Calculated properties

## Ga8TeSe5S2 (P1, triclinic), bromine-on-sulfur substitution (Br_S) (site 1 of 2), sublattice concentration 1/4
HSE06+D3(BJ) results
calculated widest gap near the Fermi level: 0.666 eV
calculated gap between filled and empty levels: 0.000 eV

## BaH5O3Cl (P4/nmm, tetragonal), yttrium-on-barium substitution (Y_Ba), sublattice concentration 1/4
HSE06+D3(BJ) results
calculated widest gap near the Fermi level: 6.205 eV
calculated gap between filled and empty levels: 0.212 eV
net spin moment of the cell: 1 μB
largest spin moment on one atom: 0.640 μB

## ReGe5N6O3 (P1, triclinic), dopants close together
PBE0 results
calculated widest gap near the Fermi level: 2.409 eV
calculated gap between filled and empty levels: 2.409 eV

## Cu3AsS4 (Pmn2_1, orthorhombic)
r2SCAN+rVV10 results
calculated widest gap near the Fermi level: 0.953 eV
calculated gap between filled and empty levels: 0.180 eV
measured: band gap 1.28 eV (powder, diffuse reflectance absorption edge)

## rocksalt BaO (Fm-3m, cubic), silicon-on-oxygen substitution (Si_O), 12.5% Si substitution
DD-r2SCANH results
calculated widest gap near the Fermi level: 1.155 eV
calculated gap between filled and empty levels: 0.000 eV
net spin moment of the cell: 2 μB
largest spin moment on one atom: 0.519 μB
measured: undoped BaO (NaCl structure, Fm-3m): band gap 3.98 eV (2 K, direct, at X)

## Zr2TiGeO8 (C2/m, monoclinic)
HSE06 results
calculated widest gap near the Fermi level: 3.166 eV
calculated gap between filled and empty levels: 3.166 eV

## weberite-type Na2Te2O7, nitrogen-on-oxygen substitution (N_O) (3-fold site), sublattice concentration 1/28
HSE06 results
calculated widest gap near the Fermi level: 2.588 eV
calculated gap between filled and empty levels: 2.588 eV
net spin moment of the cell: 1 μB
largest spin moment on one atom: 0.600 μB

## Mg3CdZn4S8 (P3m1, trigonal), neutral magnesium monovacancy (V_Mg) (site 2 of 3), 64-atom simulation cell
DSH results
calculated widest gap near the Fermi level: 2.358 eV
calculated gap between filled and empty levels: 0.691 eV
net spin moment of the cell: 2 μB
largest spin moment on one atom: 0.431 μB